First-principles data

When cubic CsRbCd2Br6 (Fm-3m, cubic) is calculated with r²SCAN, the formation energy from the elements is -1.56 eV atom⁻¹.
When monoclinic W2Mo5 (C2/m, monoclinic) is calculated with PET-OMAD-S (machine-learned potential), the formation energy from the elements is 0.00 eV atom⁻¹.
When monoclinic Ni2GeSi (P2_1, monoclinic) is calculated with LDA, the formation energy from the elements is -0.35 eV atom⁻¹.
When rhombohedral In5PAs4 (R3m, rhombohedral) is calculated with LDA (remark: doubtful: it includes the strain energy of another functional's geometry), the formation energy from the elements is -0.20 eV atom⁻¹.
When trigonal NbMo2 (P-3m1, trigonal) is calculated with MACE-MPA-0 (machine-learned potential), the formation energy from the elements is -0.08 eV atom⁻¹.
When an atomically thin sheet of monoclinic HfTaSe4 (P2/m, monoclinic) (1 layer) is calculated with PBE+D3(BJ), the formation energy from the elements is -0.92 eV atom⁻¹.
We ran WC on monoclinic Sr6Ca3La5 (Pm, monoclinic) and found that its formation energy from the elements is 0.09 eV atom⁻¹.
When SnSiO4 (C2) is calculated with MS2 (remark: doubtful: it includes the strain energy of another functional's geometry), the formation energy from the elements is -2.14 eV atom⁻¹.
When monoclinic bismuth antimonate is calculated with r²SCAN (remark: doubtful: it includes the strain energy of another functional's geometry), the formation energy from the elements is -1.58 eV atom⁻¹.
When MoB (I41/amd) is calculated with PBE (remark: doubtful: it includes the strain energy of another functional's geometry), the formation energy from the elements is -0.54 eV atom⁻¹. As measured, MoB (I41/amd) has a formation enthalpy of -103.9 kJ/mol, or -0.5384 eV/atom (powder, 298 K).
We ran PBEsol on orthorhombic hafnium oxide (Pbca, orthorhombic) and found that its formation energy from the elements is -3.66 eV atom⁻¹. Experiment gives HfO2 (phase not stated) a formation enthalpy of -273.6 kcal/mol (298.15 K, combustion calorimetry).
We ran PBEsol+D3 on monoclinic BiSbSeTe2 (Pm, monoclinic) (remark: doubtful: it includes the strain energy of another functional's geometry) and found that its formation energy from the elements is -0.17 eV atom⁻¹.
We ran RPBE on monoclinic Mg2ZnCuO4 (Pm, monoclinic) (remark: doubtful: it includes the strain energy of another functional's geometry) and found that its formation energy from the elements is -1.56 eV atom⁻¹.
We ran PET-OMAD-S (machine-learned potential) on trigonal Cd2SeTe (P3m1, trigonal) and found that its formation energy from the elements is -0.45 eV atom⁻¹.
When trigonal GaAlN2 (P3m1, trigonal) is calculated with LDA (remark: doubtful: it includes the strain energy of another functional's geometry), the formation energy from the elements is -1.29 eV atom⁻¹.
When orthorhombic PtNiSi2 (Pmc2_1, orthorhombic) is calculated with r²SCAN, the formation energy from the elements is -0.58 eV atom⁻¹.
We ran PBE on hexagonal RuIr (P-6m2, hexagonal) (remark: doubtful: it includes the strain energy of another functional's geometry) and found that its formation energy from the elements is -0.01 eV atom⁻¹.
We ran LDA on β-germanium nitride (P6_3/m, hexagonal) (remark: doubtful: it includes the strain energy of another functional's geometry) and found that its formation energy from the elements is -0.41 eV atom⁻¹. Measurements on Ge3N4 (phase not stated) find a formation enthalpy of -15.1 kcal/mol, or -0.0935 eV/atom (298 K).
When monoclinic CdYO2Br (P2_1/m, monoclinic) is calculated with r²SCAN (remark: doubtful: it includes the strain energy of another functional's geometry), the formation energy from the elements is -2.43 eV atom⁻¹.
We ran PBEsol on trigonal Ru2Pt5Ge2Si2 (P3m1, trigonal) and found that its formation energy from the elements is -0.32 eV atom⁻¹.
We ran LDA on tetragonal cupric oxide (P4_2/mmc, tetragonal) (remark: doubtful: it includes the strain energy of another functional's geometry) and found that its formation energy from the elements is -0.77 eV atom⁻¹. Experiment gives CuO (tenorite, C2/c) a formation enthalpy of -165.3 kJ/mol (298 K).
When tetragonal TiVCN (P4/mmm, tetragonal) is calculated with r²SCAN, the formation energy from the elements is -1.24 eV atom⁻¹.
When monoclinic MgCdI4 (C2/m, monoclinic) is calculated with PET-OMat-S+D3(BJ) (machine-learned potential), the formation energy from the elements is -1.12 eV atom⁻¹.
We ran rSCAN on monoclinic WRu3O8 (P2/m, monoclinic) (remark: doubtful: it includes the strain energy of another functional's geometry) and found that its formation energy from the elements is -1.46 eV atom⁻¹.
When tetragonal LiAgO (I4/mmm, tetragonal) is calculated with SevenNet-0 (machine-learned potential), the formation energy from the elements is -1.04 eV atom⁻¹.
We ran LDA on monoclinic ZrVNi4 (C2/m, monoclinic) (remark: doubtful: it includes the strain energy of another functional's geometry) and found that its formation energy from the elements is -0.29 eV atom⁻¹.
We ran PBEsol on MnP-type CrP (Pnma) (remark: doubtful: it includes the strain energy of another functional's geometry) and found that its formation energy from the elements is -0.64 eV atom⁻¹. Experimentally, it has a formation enthalpy of -124.2 kJ/mol (298.15 K, chemical vapour transport equilibria).
When tetragonal WNi (P4/mmm, tetragonal) is calculated with LDA (remark: doubtful: it includes the strain energy of another functional's geometry), the formation energy from the elements is 0.04 eV atom⁻¹.
When trigonal YbMg2Sb2 (P-3m1, trigonal) is calculated with r2SCAN+D3(BJ) (remark: doubtful: it includes the strain energy of another functional's geometry), the formation energy from the elements is -0.90 eV atom⁻¹.
We ran PET-OMAD-S (machine-learned potential) on monoclinic indium monotelluride (C2/m, monoclinic) and found that its formation energy from the elements is -0.28 eV atom⁻¹. Measurements on InTe (I4/mcm) find a formation enthalpy of -17.2 kcal/mol (298 K).
When Sc5GaN6 (C2/m) is calculated with vdW-DF2 (remark: doubtful: it includes the strain energy of another functional's geometry), the formation energy from the elements is -1.82 eV atom⁻¹.
We ran PW91 on monoclinic HZO (P2_1, monoclinic) (remark: doubtful: it includes the strain energy of another functional's geometry) and found that its formation energy from the elements is -3.58 eV atom⁻¹.